Calculated properties

Compound; Space group; System; Functional; Remark; Formation energy [eV atom⁻¹]; expt.
monoclinic Co2NiPtSi8; P2/m, No. 10; -; DFT-PBEsol; doubtful: it includes the strain energy of another functional's geometry; -0.53; -
Pt3SSe5; P31m; sheet, 1 layer; PET-OMat-S+D3(BJ) (machine-learned potential); -; -0.24; -
hexagonal niobium disulphide; P6_3/mmc, No. 194; -; PBE+D3(BJ); -; -1.18; NbS2 (phase not stated): formation enthalpy = -356 kJ/mol (298.15 K)
orthorhombic Cs2Pb2Cl3IBr2; Pmm2, No. 25; -; DFT (r2SCAN); -; -1.62; -
rhombohedral InAlCTe; R3m, No. 160; -; DFT-PBEsol; -; 0.26; -
orthorhombic TiPtSiGe; Pmc2_1, No. 26; -; DFT-PBE; -; -0.49; -
ferroelectric lithium tantalate; -; -; DFT (r2SCAN); doubtful: it includes the strain energy of another functional's geometry; -2.93; formation enthalpy = -1416 kJ/mol (rhombohedral, powder, 298 K, oxide melt solution calorimetry with thermochemical cycle)
monoclinic Al3InGa2P3As3; Cm, No. 8; -; PET-MAD-S 1.6 (machine-learned potential); -; -0.55; -
orthorhombic ordered Hf0.5Ti0.5Si2; Amm2, No. 38; -; DFT (LDA); doubtful: it includes the strain energy of another functional's geometry; -0.64; -
triclinic Sc6YGaN8; P-1, No. 2; -; DFT (r2SCAN); -; -1.87; -
Mg2ZnO3; Cmc21; -; DFT (LDA); doubtful: it includes the strain energy of another functional's geometry; -2.49; -
orthorhombic ordered Ga0.5Al0.5As; Pmn2_1, No. 31; -; DFT (LDA); doubtful: it includes the strain energy of another functional's geometry; -0.39; -
monoclinic SnHf2GeO8; P2, No. 3; -; r2SCAN+rVV10; doubtful: it includes the strain energy of another functional's geometry; -2.93; -
monoclinic FeTi2S4; C2/m, No. 12; -; DFT-PBEsol; -; -1.27; -
orthorhombic Ni2PClBr2; Pmm2, No. 25; free-standing 2D crystal, number of layers: 1; PET-OMat-S (machine-learned potential); doubtful: it includes the strain energy of another functional's geometry; -0.35; -
tetragonal Hf2Nb2C2PN; I4/mmm, No. 139; -; DFT-PBEsol; -; -0.86; -
hexagonal AuAg; P-6m2, No. 187; -; DFT-PBE; -; -0.05; Ag0.5Au0.5 (alloy, Fm-3m): formation enthalpy = -0.95 kcal/mol (solid solution)
monoclinic Sb2SeTe2; Pm, No. 6; -; MACE-MPA-0+D3(BJ) (machine-learned potential); -; -0.20; -
LaLuO3; P3m1; -; DFT-PBE; -; -3.45; -
orthorhombic RhCu3; Cmmm, No. 65; -; DFT-PBEsol; -; 0.04; -
bronze-phase titania; -; -; MACE-MPA-0+D3(BJ) (machine-learned potential); -; -3.22; TiO2 (phase not stated): formation enthalpy = -939.7 kJ/mol (298.15 K)
cubic GdZn; Pm-3m, No. 221; -; DFT-PBE; -; -0.36; -
monoclinic Sc2TaNbO8; Cm, No. 8; -; DFT (LDA); -; -3.57; -
hexagonal Zr6CoAlGa; P-6, No. 174; -; DFT-PBEsol; -; -0.40; -